First-principles data

compound  space group  case  experiment  functional  remark  highest zone-center phonon [cm-1]
zinc-blende GaP  F-43m  -  highest zone-centre phonon = 367.3 cm⁻¹ (zinc blende, 300 K, Raman scattering)  GFN1-xTB (tight binding)  without LO-TO splitting  300
Fe7Co  Pmmm  -  -  EAM (force field)  without LO-TO splitting  274
Sn2CuAg  P-3m1, trigonal  -  -  PET-OMat-S (machine-learned potential)  without LO-TO splitting  182
WTe2  -  sheet  -  LDA  without LO-TO splitting  245
SnS  P63mc  -  -  rev-vdW-DF2  without LO-TO splitting  261
CdPbSSe  R3m, rhombohedral  -  -  SevenNet-l3i5 (machine-learned potential)  without LO-TO splitting  193
NbHfN2  P-6m2, hexagonal  -  -  PET-OMat-S (machine-learned potential)  without LO-TO splitting  636
MoSSe  -  sheet, under an in-plane biaxial strain of +2%  -  vdW-DF-cx  without LO-TO splitting  426
InAl2Y3N6  P31m, trigonal  -  -  PET-OMat-S (machine-learned potential)  without LO-TO splitting  667
SbRuFe2O6  R3, rhombohedral  -  -  SevenNet-l3i5 (machine-learned potential)  without LO-TO splitting  568
ReO3-type WO3  -  -2% uniaxial strain parallel to [110]  -  GGA-PBEsol  without LO-TO splitting  598
Ti2NiFeO6  R3, rhombohedral  -  -  SevenNet-0 (machine-learned potential)  without LO-TO splitting  601
Ti7V  P-6m2  -  -  MEAM (force field)  without LO-TO splitting  280
GaAlAg2S4  I-4, tetragonal  -  -  PBEsol+D3(BJ)  without LO-TO splitting  444
calcite-type ScBO3  -  +2.4% [0001]/[1-100] shear strain  -  GGA-PBEsol  doubtful: differences from other cells or methods may come from unequal k-meshes, smearings or other settings; without LO-TO splitting  1217
AlScO3  R3c, rhombohedral  -  -  PW91  without LO-TO splitting  682
wurtzite ZnO  -  -  highest zone-centre phonon = 551.7 cm⁻¹ (single crystal, 10 K, inelastic neutron scattering)  GGA-PBE  without LO-TO splitting  511
RuMo  P-6m2, hexagonal  -2.4% isotropic strain within the (0001) plane  -  GGA-PBEsol  without LO-TO splitting  166
IrCoGeSi  Pmm2, orthorhombic  -  -  PET-OMat-S (machine-learned potential)  without LO-TO splitting  327
NiTiSi2  P4/mmm, tetragonal  +1.5% isotropic strain within the (001) plane  -  PET-OMat-S (machine-learned potential)  without LO-TO splitting  393
LiAgB2Ge2  P-3m1  -  -  PET-OMat-S (machine-learned potential)  without LO-TO splitting  657
ZrGa  P-6m2, hexagonal  -  -  r²SCAN  without LO-TO splitting  242
Ru4MoTaTi2  P4/mmm, tetragonal  -  -  PET-OMat-S (machine-learned potential)  without LO-TO splitting  265
CsAsF6  R-3, rhombohedral  at the lattice parameters of CsSbF6  -  GGA-PBEsol  doubtful; without LO-TO splitting  628